First-principles data

Crystal, Symmetry, Case, Theory, Remark, Result, observed
Sn₂CuAg₅, Pmm2, -3% [100] uniaxial strain, PBE, -, density of states within about 0.2 eV of the Fermi level 0.286 states/eV per atom, -
MoTaS₄, P-6m2, "(0001) in-plane biaxial strain of +2%, no out-of-plane cell relaxation", PBE+D3(BJ), -, "density of states within about 0.2 eV of the Fermi level 0.400 states/eV per atom; energy relative to the unstrained cell 11.47 meV/atom; mean in-plane stress, positive in tension 5.098 GPa", -
L11 PtCo, -, -, revTPSS, -, density of states within about 0.2 eV of the Fermi level 0.957 states/eV per atom; mean Fermi velocity 4.211 10⁵ m/s; spin polarisation near the Fermi level -62.38 %; largest spin moment on one atom 1.879 μB, "PtCo (P4/mmm): ordered moment 1.7 μB (powder, for Co, neutron diffraction)"
Sn2GeC, P-4m2, -, r2SCAN, -, density of states within about 0.2 eV of the Fermi level 0.129 states/eV per atom, -
HfTiCN, R3m, +1% [11-20] uniaxial strain, PBE, -, "density of states within about 0.2 eV of the Fermi level 0.312 states/eV per atom; mean Fermi velocity 6.382 10⁵ m/s; energy relative to the unstrained cell 1.454 meV/atom; uniaxial stress, positive in tension 4.290 GPa", -
AlCuLa₂, P4/mmm, -1% [001] uniaxial strain, PBEsol, -, density of states within about 0.2 eV of the Fermi level 0.880 states/eV per atom; mean Fermi velocity 3.172 10⁵ m/s, -
Zn₄HfLa₂Ca, R-3m, -1% [0001] uniaxial strain, PBEsol, -, "density of states within about 0.2 eV of the Fermi level 0.950 states/eV per atom; energy relative to the unstrained cell 0.589 meV/atom; uniaxial stress, positive in tension -0.885 GPa", -
ZnGaAl, P4mm, -, PBEsol, -, density of states within about 0.2 eV of the Fermi level 0.340 states/eV per atom; mean Fermi velocity 12.31 10⁵ m/s, -
Fe4Co, Fmmm, -, RPBE, -, density of states within about 0.2 eV of the Fermi level 0.782 states/eV per atom; spin polarisation near the Fermi level 10.17 %; largest spin moment on one atom 2.449 μB, -
AlB2-type MgB₂, -, -, LAK, -, density of states within about 0.2 eV of the Fermi level 0.213 states/eV per atom; mean Fermi velocity 8.821 10⁵ m/s, -
CuInF₂Cl₂, P4mm, -, PBE+rVV10L, -, density of states within about 0.2 eV of the Fermi level 0.225 states/eV per atom, -
CoAg, P-3m1, -, LAK, -, density of states within about 0.2 eV of the Fermi level 0.563 states/eV per atom; mean Fermi velocity 5.040 10⁵ m/s; spin polarisation near the Fermi level -53.63 %; largest spin moment on one atom 2.093 μB, -
TaHfSe₄, C2/m, "(001) in-plane biaxial strain of -3%, no out-of-plane cell relaxation", PBE+D3(BJ), -, "density of states within about 0.2 eV of the Fermi level 0.347 states/eV per atom; energy relative to the unstrained cell 15.30 meV/atom; mean in-plane stress, positive in tension -3.916 GPa", -
Cu₃CdO₄, Pm-3m, -, PBEsol, doubtful, density of states within about 0.2 eV of the Fermi level 0.704 states/eV per atom, -
Zr₂S₂SeTe, P3m1, -, PBE+D3(BJ), -, "density of states within about 0.2 eV of the Fermi level 0.251 states/eV per atom; Drude plasma energy (mean over directions) 2.213 eV; Drude plasma energy (in the basal plane) 2.665 eV; Drude plasma energy (along c) 0.702 eV; resistivity times mean free path, ρλ (mean over directions) 47.86 10⁻¹⁶ Ω m²; resistivity times mean free path, ρλ (in the basal plane) 33.58 10⁻¹⁶ Ω m²", -
WF₃, R-3c, -, PBE, -, density of states within about 0.2 eV of the Fermi level 1.008 states/eV per atom, -
Sc2Ru3Cu3C2, P4mm, -, revPBE, -, density of states within about 0.2 eV of the Fermi level 0.424 states/eV per atom, -
Nb3Mo3C4, P4mm, at 2.5 GPa, PBEsol, -, density of states within about 0.2 eV of the Fermi level 0.471 states/eV per atom, -
SnGeS₂Te₂, Pm, P = 3 GPa, rVV10, -, density of states within about 0.2 eV of the Fermi level 0.479 states/eV per atom, -
Ti₃TaSi₃Ge, Pmm2, -, LAK, -, density of states within about 0.2 eV of the Fermi level 0.531 states/eV per atom, -
Ga₂SbF, P-6m2, -, LDA, -, density of states within about 0.2 eV of the Fermi level 0.215 states/eV per atom, -
In2TeS, R-3m, -, PBE, -, density of states within about 0.2 eV of the Fermi level 0.521 states/eV per atom; mean Fermi velocity 6.819 10⁵ m/s, -
NiCoIrMo, Pmmm, [100]–[001] shear strain: +1.5%, PBEsol, -, density of states within about 0.2 eV of the Fermi level 1.094 states/eV per atom; mean Fermi velocity 2.417 10⁵ m/s; energy relative to the unstrained cell 1.306 meV/atom; shear stress 2.175 GPa, -
Fe₇NiN₂, P4/mmm, -, vdW-DF-cx, -, density of states within about 0.2 eV of the Fermi level 1.016 states/eV per atom; spin polarisation near the Fermi level -45.88 %; largest spin moment on one atom 2.912 μB, -
CuInSn, I4mm, -, rev-vdW-DF2, doubtful, density of states within about 0.2 eV of the Fermi level 0.486 states/eV per atom; mean Fermi velocity 9.670 10⁵ m/s, -
PbSn₂Si, P-4m2, -, r2SCAN, -, density of states within about 0.2 eV of the Fermi level 0.079 states/eV per atom, -
MoSe₂, -, 2D form, PBE, doubtful, density of states within about 0.2 eV of the Fermi level 0.471 states/eV per atom, -
Pb3PSb, P3m1, at 2 GPa, SCAN, -, density of states within about 0.2 eV of the Fermi level 0.259 states/eV per atom, -
Ni₆NbTa, Pmm2, "(100) biaxial strain, ε = +0.75%", WC, -, density of states within about 0.2 eV of the Fermi level 0.660 states/eV per atom, -
TiWSi₂, Pmm2, "(001) in-plane biaxial strain of +2%, no out-of-plane cell relaxation", PBEsol, -, "density of states within about 0.2 eV of the Fermi level 0.405 states/eV per atom; mean Fermi velocity 5.952 10⁵ m/s; energy relative to the unstrained cell 15.35 meV/atom; mean in-plane stress, positive in tension 8.571 GPa", -
Cu₂Pt, P-3m1, -, r2SCAN, -, density of states within about 0.2 eV of the Fermi level 0.334 states/eV per atom, -
Sn2GePb, P3m1, -1% uniaxial strain along [0001], rev-vdW-DF2, -, "density of states within about 0.2 eV of the Fermi level 0.203 states/eV per atom; mean Fermi velocity 3.788 10⁵ m/s; uniaxial stress, positive in tension -0.593 GPa", -